Computed values

optB88-vdW predicts that RhSn₂ (space group I4/mcm, No. 140) has a mean density of states in a window of roughly ±0.2 eV centred on EF of 0.447 states/eV per atom.

r²SCAN+D3(BJ) predicts that HfSnS₂Te₂ (space group P3m1, No. 156) has a mean density of states in a window of roughly ±0.2 eV centred on EF of 0.193 states/eV per atom.

LDA+SOC predicts that palladium ditelluride (PdTe₂) (space group P3̄m1, No. 164) (+2% uniaxial strain along [11-20]) has a mean density of states in a window of roughly ±0.2 eV centred on EF of 0.517 states/eV per atom and an average vF of 5.793 10⁵ m/s.

DFT (r2SCAN) predicts that LaNiZnGe (space group R3m, No. 160) has a mean density of states in a window of roughly ±0.2 eV centred on EF of 0.622 states/eV per atom, an average vF of 3.914 10⁵ m/s, a polarization-averaged intraband plasma energy of 4.082 eV, a ħω_p,ab of 4.418 eV, an intraband plasma frequency ωp (E ∥ c) of 3.311 eV and a mean ρ0 × λ over crystal directions of 14.53 10⁻¹⁶ Ω m².

OFR2 predicts that Sc₂HfO₂ (space group Immm, No. 71) has a mean density of states in a window of roughly ±0.2 eV centred on EF of 0.682 states/eV per atom.

OFR2 gives YAuZn₂Ge (space group I4mm, No. 107) a mean density of states in a window of roughly ±0.2 eV centred on EF of 0.286 states/eV per atom.

DFT (LDA) gives L10 CoPt (space group P4/mmm) a mean density of states in a window of roughly ±0.2 eV centred on EF of 1.200 states/eV per atom, an average vF of 3.859 10⁵ m/s, a degree of spin polarisation around EF of -44.45 % and a maximum site-projected spin moment of 1.671 μ_B. Experiment gives it an ordered moment of 1.7 μB (for Co, on a powder).

OFR2 predicts that NbRhNi (space group I4mm, No. 107) has a mean density of states in a window of roughly ±0.2 eV centred on EF of 0.511 states/eV per atom and an average vF of 3.584 10⁵ m/s.

optB88-vdW predicts that LuMo₅ (space group P4/mmm, No. 123) has a mean density of states in a window of roughly ±0.2 eV centred on EF of 0.788 states/eV per atom.

DFT (PBEsol) predicts that SrPtAs (space group P6̄m2, No. 187) has a mean density of states in a window of roughly ±0.2 eV centred on EF of 0.492 states/eV per atom, an average vF of 5.856 10⁵ m/s, a polarization-averaged intraband plasma energy of 4.778 eV, a ħω_p,ab of 5.630 eV, an intraband plasma frequency ωp (E ∥ c) of 2.260 eV and a mean ρ0 × λ over crystal directions of 14.90 10⁻¹⁶ Ω m².

MS1 predicts that AgPtCu4 (space group F-43m) has a mean density of states in a window of roughly ±0.2 eV centred on EF of 0.391 states/eV per atom.

HSEsol predicts that tantalum arsenide (TaAs) (space group P6̄2m, No. 189) has a mean density of states in a window of roughly ±0.2 eV centred on EF of 0.299 states/eV per atom.

AM05 gives Co₂PdPt₅ (space group I4/mmm, No. 139) a mean density of states in a window of roughly ±0.2 eV centred on EF of 1.464 states/eV per atom, a degree of spin polarisation around EF of -48.77 % and a maximum site-projected spin moment of 1.956 μ_B.

hybrid DFT (HSE06) gives Cu (space group Fm-3m) (-1% uniaxial strain along [001]) a mean density of states in a window of roughly ±0.2 eV centred on EF of 0.224 states/eV per atom and an average vF of 14.53 10⁵ m/s.

DFT (r2SCAN) gives CaLaPd2Sb2 (space group P-3m1) (on the lattice of BaLaPd2Sb2) a mean density of states in a window of roughly ±0.2 eV centred on EF of 0.251 states/eV per atom.

rMS-RPBEl gives LaPtSn (space group P6̄m2, No. 187) a mean density of states in a window of roughly ±0.2 eV centred on EF of 0.522 states/eV per atom and an average vF of 4.448 10⁵ m/s.

DFT (PBEsol) predicts that TiTa₂NbC₄ (space group Pmm2, No. 25) has a mean density of states in a window of roughly ±0.2 eV centred on EF of 0.337 states/eV per atom, a Hill-averaged shear modulus GH of 222.1 GPa, a polycrystalline Young's modulus (Hill) of 540.7 GPa, a Voigt-Reuss-Hill Poisson ratio ν_VRH of 0.217, a longitudinal acoustic velocity (polycrystalline average) of 7.595 km/s and a transverse sound velocity vt of the polycrystalline aggregate of 4.565 km/s.

DFT (r2SCAN) predicts that BAl₃N₂As₂ (space group P3m1, No. 156) has a mean density of states in a window of roughly ±0.2 eV centred on EF of 0.163 states/eV per atom.

optB88-vdW predicts that Li₂AuGa (space group F4̄3m, No. 216) has a mean density of states in a window of roughly ±0.2 eV centred on EF of 0.306 states/eV per atom and an average vF of 10.05 10⁵ m/s.

DFT (r2SCAN) predicts that magnesium germanide (Mg₂Ge) (space group P6̄2m, No. 189) has a mean density of states in a window of roughly ±0.2 eV centred on EF of 0.179 states/eV per atom and a ΔE relative to Fm3̄m of 101.0 meV per atom.

DFT (r2SCAN) predicts that HfTi2PtAu2Al3 (space group Amm2) has a mean density of states in a window of roughly ±0.2 eV centred on EF of 0.386 states/eV per atom.

DFT (PBEsol) predicts that NiGeSb (space group R3̄m, No. 166) has a mean density of states in a window of roughly ±0.2 eV centred on EF of 0.337 states/eV per atom, a second-order elastic constant C11 of 128.4 GPa, a second-order elastic constant C12 of 55.67 GPa, a second-order elastic constant C13 of 43.96 GPa, a second-order elastic constant C33 of 68.98 GPa and a second-order elastic constant C44 of -0.17 GPa.

DFT (r2SCAN) gives BaAuGe₂ (space group R3̄m, No. 166) a mean density of states in a window of roughly ±0.2 eV centred on EF of 0.294 states/eV per atom, an average vF of 7.007 10⁵ m/s, a polarization-averaged intraband plasma energy of 4.054 eV, a ħω_p,ab of 4.262 eV, an intraband plasma frequency ωp (E ∥ c) of 3.601 eV and a mean ρ0 × λ over crystal directions of 22.19 10⁻¹⁶ Ω m².

hybrid DFT (HSE06) gives Mn₂Co₃Al (space group Cmmm, No. 65) a mean density of states in a window of roughly ±0.2 eV centred on EF of 0.447 states/eV per atom, a degree of spin polarisation around EF of -39.40 % and a maximum site-projected spin moment of 3.929 μ_B.

DFT (r2SCAN) predicts that MgSrCu₂ (space group P6₃/mmc, No. 194) has a mean density of states in a window of roughly ±0.2 eV centred on EF of 0.443 states/eV per atom.

vdW-DF3-opt1 gives PbMgBiH (space group P4/nmm, No. 129) (on the lattice of BaMgBiH) a mean density of states in a window of roughly ±0.2 eV centred on EF of 0.114 states/eV per atom.

OFR2 predicts that Zr2Zn (space group I4/mmm) has a mean density of states in a window of roughly ±0.2 eV centred on EF of 1.032 states/eV per atom and an average vF of 3.217 10⁵ m/s.

DFT (PBEsol) gives CaCu₄In (space group F4̄3m, No. 216) (+1.5% uniaxial strain along [001], other dimensions held) a mean density of states in a window of roughly ±0.2 eV centred on EF of 0.480 states/eV per atom, a strain energy per atom of 1.571 meV per atom and a uniaxial stress (+ tensile, − compressive) of 2.160 GPa.

DFT (PBEsol) predicts that YPt₂Zn₃ (space group Imm2, No. 44) (on the lattice of YPt2Au3) has a mean density of states in a window of roughly ±0.2 eV centred on EF of 0.400 states/eV per atom, a polarization-averaged intraband plasma energy of 3.902 eV and a mean ρ0 × λ over crystal directions of 18.11 10⁻¹⁶ Ω m².

WC predicts that nickel monosilicide (NiSi) (space group Pmmn, No. 59) (+1.12% shear strain between [001] and [010]) has a mean density of states in a window of roughly ±0.2 eV centred on EF of 0.278 states/eV per atom and an average vF of 5.780 10⁵ m/s.

optB88-vdW gives Ag₂RhCu (space group P4mm, No. 99) a mean density of states in a window of roughly ±0.2 eV centred on EF of 1.029 states/eV per atom, an average vF of 3.137 10⁵ m/s and a maximum site-projected spin moment of 0.000 μ_B.

optB88-vdW predicts that CrMn₂Ni (space group P4/mmm, No. 123) (remark: doubtful) has a mean density of states in a window of roughly ±0.2 eV centred on EF of 0.962 states/eV per atom, an average vF of 2.234 10⁵ m/s, a degree of spin polarisation around EF of -18.33 % and a maximum site-projected spin moment of 3.100 μ_B.